Task: estimate the HSE06 result for AlTi4N3 MAX phase.
Answer: calculated band gap 0.0 eV
When it is measured, the band gap is 0 eV (a metal, no gap).

Q: What does r²SCAN give for monoclinic ZnMgO2 [C2/m] (uniaxial ε_[010] = +3%, ε_⊥ = 0)?
A: The total (electronic + ionic) dielectric constant is 18.

Q: What does GW (G₀W₀@LDA) give for wurtzite AlN (+3% biaxial strain parallel to (0001))?
A: The calculated direct band gap is 5.224 eV.
As measured, unstrained AlN (wurtzite, P63mc) has a band gap of 6.2 eV (300 K, direct).

Task: estimate the r²SCAN result for hexagonal Al2CuSiO6 [P-6m2] (external pressure of 3 GPa).
Answer: electronic density of states near the Fermi level (within about 0.2 eV) 0.109 states/eV per atom

Task: estimate the LDA result for monoclinic Ti2ZrHfSi8 [Cm] (external pressure of 6 GPa).
Answer: electronic density of states near the Fermi level (within about 0.4 eV) 0.265 states/eV per atom

Q: What does PBEsol give for rhombohedral Co4FeCrGe2 [R-3m] (-2% biaxial strain parallel to (0001)) (remark: doubtful)?
A: The total energy per atom referenced to zero strain is 13.57 meV/atom.

Q: What does PBE+D3 give for tetragonal Ge2CO2 [I-4m2] (+1% biaxial strain parallel to (001))?
A: The mean atomic volume is 12 Å^3/atom.

Q: What does MACE-MPA-0 (machine-learned potential) give for ScInAl2O6 [R3]?
A: The elastic constant C44 is 92.43 GPa, the VRH Poisson's ratio is 0.261, the speed of sound (longitudinal, polycrystalline) is 7.735 km/s, the isotropic aggregate V_S is 4.401 km/s and the Debye temperature from elastic constants is 669.5 K.

Q: What does SevenNet-l3i5 (machine-learned potential) give for orthorhombic Hf3GeO8 [Pmm2]?
A: The mean atomic volume is 11 Å^3/atom.

Task: estimate the PBEsol result for hexagonal RuLiN [P63mc] (+1.6% biaxial strain parallel to (0001)) (remark: without LO-TO splitting).
Answer: ω_max(Γ) 625 1/cm

Q: What does rev-vdW-DF2 give for trigonal Ge2Ga2Se5 [P-3m1]?
A: The mean atomic volume is 22 Å^3/atom.

Q: What does PET-OMAD-S (machine-learned potential) give for orthorhombic Zr4O7Te [Pmm2]?
A: The mean atomic volume is 14 Å^3/atom.

Task: estimate the PBE result for triclinic Ti5HfN6 [P-1] (+2.4% biaxial strain parallel to (100)) (remark: doubtful: it relaxed to a cell whose proportions differ from the given one's by over 8%).
Answer: electronic density of states near the Fermi level (within about 0.4 eV) 0.422 states/eV per atom, total energy per atom referenced to zero strain 19.74 meV/atom and mean biaxial stress (tension positive) 12.35 GPa

Task: estimate the r²SCAN result for tetragonal Nb2CN [P4/mmm] (strained +4.5% in shear between [001] and [110]).
Answer: mean nearest-neighbor separation 2.222 Å, min. N–1NN distance 2.222 Å and longest N–neighbour distance in the first coordination sphere 2.224 Å

Q: What does MACE-MPA-0 (machine-learned potential) give for rhombohedral Pb7S2Se5 [R-3m]?
A: The shear modulus (VRH average) is 22.31 GPa, the aggregate Young's modulus Y (VRH) is 57.44 GPa, the elastic constant C11 is 73.03 GPa, the elastic constant C12 is 26.29 GPa, the elastic constant C13 is 35.44 GPa and the elastic constant C33 is 64.34 GPa.

Task: estimate the PET-OMat-S (machine-learned potential) result for Hf5N5O2 [C2/m] (+0.8% biaxial strain in the (001) plane).
Answer: mean atomic volume 12 Å^3/atom

Task: estimate the MACE-MPA-0 (machine-learned potential) result for TiAl3-type Pd3V (remark: not the ground state).
Answer: mean atomic volume 15 Å^3/atom
Experiment gives it a volume of 14.34 Å³/atom (diffraction).

Q: What does GFN1-xTB (tight binding) give for GeSi3 [P-4m2]?
A: The lowest ω_opt(Γ) (< 0 if imaginary) is 101.7 1/cm.

Q: What does PBE+D3(BJ) give for AlCl3 [C2/m]?
A: The cell length a is 5.942 Å, the cell parameter along the b axis is 10.29 Å, the c-axis lattice parameter is 6.194 Å, the crystal density is 2.463 g/cm³, the mean nearest-neighbor separation is 2.331 Å and the angle between the a and c axes of the conventional cell is 108.2 degrees.
As measured, it has a = 5.914, b = 10.234, c = 6.148 Å (diffraction structure refinement, on the paper's own axes) and a density of 2.48 g/cm³ (monoclinic, calculated from crystal structure).

Task: estimate the HSE06@PBE result for 2H-SiC [P63mc] (+2% biaxial strain parallel to (0001)).
Answer: calculated band gap 3.3 eV
In experiments on unstrained SiC (2H, P63mc), the band gap is 3.2 eV.

Q: What does MACE-MPA-0 (machine-learned potential) give for orthorhombic NbHfSr2O6 [Pmmm]?
A: The lowest ω_opt(Γ) (< 0 if imaginary) is -44.15 1/cm.

Task: estimate the MACE-MPA-0 (machine-learned potential) result for wurtzite GaAs (uniaxial ε_[0001] = +3.6%, ε_⊥ = 0).
Answer: lowest ω_opt(Γ) (< 0 if imaginary) 59.99 1/cm

Q: What does LDA give for tetragonal HBr [I4mm]?
A: The mean atomic volume is 19 Å^3/atom.
When HBr (Cmc21) is measured, the volume is 23.36 Å³/atom (diffraction).

Task: estimate the GFN1-xTB (tight binding) result for trigonal Si2GeSn [P3m1] (-1.2% biaxial strain parallel to (10-10)).
Answer: mean atomic volume 25 Å^3/atom

Q: What does PBE give for trigonal AlGaNP [P3m1]?
A: The bulk modulus K is 97 GPa.

Task: estimate the PBE+U result for orthorhombic Pb2PdGd [Cmcm].
Answer: maximum local spin moment 6.950 Bohr magnetons

Task: estimate the PBEsol0 result for rhombohedral Al2AsSb [R3m] (+1.5% biaxial strain parallel to (0001)).
Answer: calculated direct band gap 1.706 eV

Task: estimate the PBEsol result for cubic Pd2PtFe [Fm-3m] (external pressure of 4 GPa).
Answer: magnetic moment 1.0 Bohr magnetons per atom

Task: estimate the PBEsol result for trigonal Ge3SSeTe [P3m1].
Answer: bulk modulus K 49 GPa

Task: estimate the PBE+D3(BJ) result for trigonal GaIn3TeSe3 [P3m1] (uniaxial strain ε = -2% along [0001]) (remark: doubtful: the gap is so narrow that the bands may be inverted).
Answer: CBM effective mass 0.05 m_0

Task: estimate the PBEsol+D3(BJ) result for rhombohedral GaS [R3m].
Answer: reciprocal of the direction-averaged inverse hole effective mass 0.342 m_0

Task: estimate the r²SCAN result for hexagonal NbLiCl3 [P63/mmc].
Answer: ΔE_f -1.3 eV per atom